Simulation summary

A 2D sheet of CdI2O6 [P2_12_12_1] (1 layer) was studied in PBE+D3(BJ) (remark: doubtful), where its cleavage energy Ecl equals 0.82 J m-2.
CdTe(1 1 0) surface (14.0 Å film) was studied in DFT-PBE, where its VBM depth below vacuum equals 5.29 eV. Experimentally, it has an ionisation energy of 5.78 eV ((110) face).
A 2D sheet of GaIn5SeTe5 was studied in DFT-PBE, where its CBM depth below vacuum equals 4.22 eV.
HNa(0 0 1) surface [Fm-3m] (21.5 Å film) was studied in DFT-PBE, where its CBM depth below vacuum equals 0.83 eV.
Al substituting for B in ScRh3B [R-3m] (1 in 7) was studied in optB88-vdW, where its D(E) averaged from about 0.4 eV below to about 0.4 eV above EF equals 0.558 states/eV per atom.
The (110) surface of TaAl [P4/mmm] (6.0 Å film) was studied in DFT-PBE, where its D(E) averaged from about 0.2 eV below to about 0.2 eV above EF equals 0.686 states/eV per atom.
Within DFT-r2SCAN, CrMoSi2 [P2_1] is found to have a D(E) averaged from about 0.2 eV below to about 0.2 eV above EF of 0.818 states/eV per atom.
Within DFT-PBEsol, a neutral Cd self-interstitial (Cd(i)) in CdHg3SeTe3 [Pmm2] (32-atom cell, from the pure elements) is found to have a formation energy E_f of 1.10 eV.